compound	space group	system	functional	remark	result	experimental value
L11 PtPd	R-3m	-2% biaxial strain in the (0001) plane	MS2	-	mean density of states in a window of roughly ±0.2 eV centred on E<sub>F</sub> 1.620 states/eV per atom; mean carrier speed at the Fermi energy 3.759 10⁵ m/s; strain energy 14.26 meV atom⁻¹; average in-plane normal stress (+ tensile, − compressive) -8.064 GPa	-
NbTaV2Si4	Pmmm	-	DFT (PBEsol)	-	formation energy from the elements -0.3 eV/atom	-
kesterite-type Cu<sub>2</sub>ZnSnS<sub>4</sub>	-	-3% uniaxial strain along [001]	DFT (PBEsol)	-	mean transverse normal strain 1.200 %	-
TiVO<sub>4</sub>	-	nanosheet, -0.75% uniaxial strain in its plane, at right angles to a shortest lattice vector	WC	-	calculated E<sub>g</sub> 0.0 eV	-
NbMo	Pm-3m	on the lattice of WMo	DFT (r2SCAN)	-	mean density of states in a window of roughly ±0.2 eV centred on E<sub>F</sub> 0.529 states/eV per atom; mean carrier speed at the Fermi energy 9.196 10⁵ m/s	-
Mg2GeZnS4	P4mm	-	DFT (PBEsol)	-	mean atomic volume 17 A^3/atom	-
SrCdSbF	P4/nmm, No. 129	-	DFT (PBEsol)	-	lattice parameter a 4.421 Å; c lattice constant 9.365 Å; theoretical density 6.182 g/cm³; mean NN distance 2.710 Å	-
FeCo<sub>6</sub>Pt	P4/mmm, No. 123	+1.5% biaxial strain in the (110) plane	EAM (force field)	-	mean atomic volume 12 A^3/atom	-
CoZrP2	P4/nmm	-	DFT (r2SCAN)	-	mean atomic volume 14 A^3/atom	-
Y<sub>2</sub>CoAg	P4/mmm, No. 123	-	PET-OMat-S (machine-learned potential)	-	compression modulus 71 GPa	-
CuCo<sub>2</sub>Ni	P3m1, No. 156	-	PET-OMat-S (machine-learned potential)	-	compression modulus 175 GPa	-
CuTaS<sub>3</sub>	Pnma, No. 62	-2% biaxial strain in the (001) plane	r2SCAN0	doubtful: the step to a band edge, which was taken from another method's bands, may not hold here	calculated E<sub>g</sub> 1.8 eV	unstrained CuTaS3 (Pnma): band gap 1.24 eV (photoluminescence)
MgCdSe2	P3m1	-	DFT (PBE)	-	mean atomic volume 28 A^3/atom	-
CsTlF<sub>3</sub>	Fm-3m, No. 225	+1.6% biaxial strain in the (110) plane	HSE06@PBE	-	calculated smallest direct gap 3.922 eV	-
Sn<sub>6</sub>C<sub>5</sub>Ge	P3m1, No. 156	-	r2SCAN+rVV10	-	mean density of states in a window of roughly ±0.4 eV centred on E<sub>F</sub> 0.165 states/eV per atom	-
HfZr<sub>3</sub>O<sub>8</sub>	P-4m2, No. 115	-3% uniaxial strain along [001]	r2SCANh	-	calculated smallest direct gap 5.351 eV	-